Computed values

Crystal; Symmetry; System; Method; Remark; Result; measured
InGa2P3; Pmn21; neutral Ga-on-P antisite (next to 1 Ga and 3 In), 24-atom cell, from the pure elements; GGA-PBEsol; -; E_f 2.09 eV; -
BaPb3(0001) surface; R-3m, rhombohedral; slab thickness = 5.7 Å; r²SCAN; -; calculated band gap 0.00 eV; bulk BaPb3 (R-3m): band gap = 0 eV (a metal, no gap)
HgS(100) surface; Pmmn, orthorhombic; slab thickness = 6.3 Å; GGA-PBEsol; -; calculated band gap 0.96 eV; bulk HgS (phase not stated): band gap = 2.0 eV (pigment vermilion)
LiMg2InSe4; Ama2, orthorhombic; -; GGA-PBEsol; -; "directionally averaged hole effective mass (harmonic mean) 0.491 m0; median of the optical transition energies 5.421 eV"; -
ZrNb4CrC6; P2/m, monoclinic; neutral Zr_Nb defect (site 2 of 2), 24-atom host supercell, chemical potentials taken from the elemental phases; GGA-PBEsol; not the ground state; E_f -0.37 eV; -
Sc2RuSn(110) surface; P4/mmm, tetragonal; slab thickness = 4.5 Å; GGA-PBEsol; -; surface energy σ 1.40 J m⁻²; -
LaPd7; Fm-3m, cubic; -; GGA-PBEsol; -; average DOS within approximately ±0.4 eV of the Fermi level 1.077 states/eV per atom; -
Cd2SeTe(100) surface; P4/nmm, tetragonal; slab thickness = 4.2 Å; r²SCAN; -; "average nearest-neighbour interatomic distance 2.687 angstrom; slab thickness d between the centres of the outermost atoms 2.814 angstrom; smallest interatomic separation 2.603 angstrom"; -